Calculated properties

Task: estimate the evGW0 result for tetragonal MgHg₂CdSe₄ [I-42m].
Answer: calculated band gap 1.40 eV

Task: estimate the r2SCAN+rVV10 result for monoclinic AgCdInPo₃ [Cm].
Answer: mean atomic volume 37.0 Å³/atom

Task: estimate the PBEsol result for an interstitial F atom in rhombohedral Zr₄MoC₅ [R-3m] (remark: with one C atom pushed out of its site).
Answer: binding energy E_b of one inserted F atom 2.35 eV and ΔV on adding one F atom 15.8 Å^3

Q: What does a hybrid's calculation of manganese's light (HSE06 ΔSCF on r2SCAN+U's structure, scaled to measurement) give for monoclinic ZnBeGe₂N₄ [Pc]?
A: The emission energy E_em of Mn²⁺ is 1.99 eV.